According to r2SCAN, B3CsMg4N6 (P21/c, no. 14) has a magnetic moment per atom of 0.00 μB/atom.
According to r2SCAN, C27SmTa26 (Cm, no. 8) (remark: 4f moments left out) has a magnetic moment per atom of 0.00 μB/atom.
At the r2SCAN level, the (001) surface of Rb6Cu3MnTa2Se4S8 (Fddd) shows a surface formation energy of 0.12 J/m².
At the r2SCAN level, the C5N18Na2Th8(0001) surface (R-3m, no. 166) shows a semilocal IP of 1.89 eV and an EA (semi-local DFT) of -0.29 eV.
At the r2SCAN level, AlGe2Pd8 (Immm, no. 71) shows a compression modulus of 168 GPa.
According to r2SCAN, HfO2 (hafnium dioxide) (Pbcn, no. 60) has a shear modulus G of 83 GPa and a modulus of elasticity in tension of 217 GPa. Experiment gives HfO2 (P21/c) a shear modulus of 109.2 GPa (powder, sonic resonance at room temperature) and a Young's modulus of 283.6 GPa (powder, sonic resonance at room temperature).
At the r²SCAN+rVV10 level, B2NaO6Ta (R-3, no. 148) shows a magnetic moment per atom of 0.00 μB/atom.
According to HSE06+D3, AgGa5Te8 (P-42m, no. 111) has a magnetic moment per atom of 0.00 μB/atom.